Compound & Space group & Case & expt. & Theory & Remark & Result \\
\hline
Sc2TiBiO6 & R3 & - & - & r²SCAN+rVV10 & - & largest local magnetic moment (spin contribution) 0.362 μ_B \\
FeI$_{3}$ & #12 & - & - & r²SCAN+rVV10 & - & largest local magnetic moment (spin contribution) 3.854 μ_B \\
RbKMoCl4Br2 & C2 & -1.2% uniaxial strain along [001] & - & hybrid DFT (HSE06) & - & largest local magnetic moment (spin contribution) 1.527 μ_B \\
Sr$_{3}$Fe$_{3}$Si$_{2}$NbO$_{14}$ & #150 & parallel spin configuration & Sr3Fe3Si2NbO14 (P321): ordered moment 3.87 μB (for Fe, 1.8 K, neutron powder diffraction) & DFT-LDA & doubtful: the cell isn't fully relaxed & largest local magnetic moment (spin contribution) 3.870 μ_B \\
Cr$_{2}$Se$_{2}$ClI & #25 & +3% (001) biaxial strain & - & LDA+U & - & largest local magnetic moment (spin contribution) 3.152 μ_B \\
Cs3RbRhO4 & Cm & +5.4% shear strain between [010] and [100] & - & mBEEF & - & largest local magnetic moment (spin contribution) 1.622 μ_B \\
Mg$_{2}$Sc$_{2}$Co & #139 & - & - & PBEsol+SOC & doubtful: the k-mesh, or the interpolation on it, may be too coarse & largest local magnetic moment (spin contribution) 0.650 μ_B \\
SrCo$_{2}$NiF$_{8}$ & #10 & - & - & HISS & not the ground state & largest local magnetic moment (spin contribution) 2.732 μ_B \\
Fe2TlTe3 & Cmcm & spins up-up-down-down & - & HSEsol & - & largest local magnetic moment (spin contribution) 2.938 μ_B \\
CdFeC$_{2}$O$_{6}$ & #148 & alternating spin-up and spin-down (10-11) planes & - & PBE0 & - & largest local magnetic moment (spin contribution) 3.601 μ_B \\
antifluorite K$_{2}$ReCl$_{6}$ & #225 & uniaxially strained by +3% along [001] & unstrained K2ReCl6 (Fm-3m): ordered moment 2.7 μB (for Re, neutron diffraction) & DFT (r2SCAN) & not the ground state & largest local magnetic moment (spin contribution) 2.489 μ_B; strain-induced change in total energy 1.166 meV per atom; uniaxial stress (tension positive) 0.565 GPa \\
Cs$_{2}$KMoCl$_{6}$ & #225 & - & - & DFT (PBEsol) & - & largest local magnetic moment (spin contribution) 2.374 μ_B; Poisson's ratio (Hill) 0.315; polycrystalline longitudinal sound velocity 3.106 km/s; transverse wave speed c$_{T}$ in a polycrystalline solid 1.614 km/s; θ$_{D}$^el 171.7 K \\